DFT results

compound & space group & case & theory & remark & result & experiment \\
\hline
α-beryllium bromide & - & - & PBE+D3(BJ) & - & cell length a 5.521 Å; unit-cell parameter b 10.45 Å; c lattice constant 5.502 Å & a = 5.569, b = 10.405, c = 5.543 Å (diffraction, on the paper's own axes) \\
TaNbTc2 & - & (110) film, about 9 Å thick & GGA-PBE & - & density of states N(E) averaged over approximately E$_F$ ± 0.2 eV 0.818 states/eV per atom & - \\
vanadium disulfide & P$\bar{3}$m1 & freestanding sheet, 4 ML & DFT-LDA & - & E$_{vac}$ − E$_F$ 5.77 eV & - \\
lithium zirconium nitride & P$\bar{3}$m1 & neutral missing zirconium atom (VZr), 45-atom simulation cell, with respect to the elemental phases & GGA-PBEsol & doubtful: it includes the strain energy of another functional's geometry & defect formation energy 11.39 eV & - \\
indium gallium aluminum phosphide (In$_4$GaAlP$_6$) & Pm & - & PET-OMat-S (machine-learned potential) & - & average volume per atom 24.4 Å3/atom & - \\
TiTaAl2 & Pmmm & - & GGA-PBE & - & density of states N(E) averaged over approximately E$_F$ ± 0.4 eV 0.635 states/eV per atom & - \\
magnesium cadmium zinc telluride (MgCd$_2$ZnTe$_4$) & Cm & (010) face, t$_{film}$ = 4.6 Å & GGA-PBE & - & calculated smallest valence-to-conduction band gap at the same k-point 2.212 eV & - \\
Hf$_2$Zr$_4$CN$_5$ & P3m1 & neutral missing nitrogen atom (VN) (site 5 of 5), 36-site supercell & GGA-PBEsol & - & density of states N(E) averaged over approximately E$_F$ ± 0.4 eV 0.280 states/eV per atom & - \\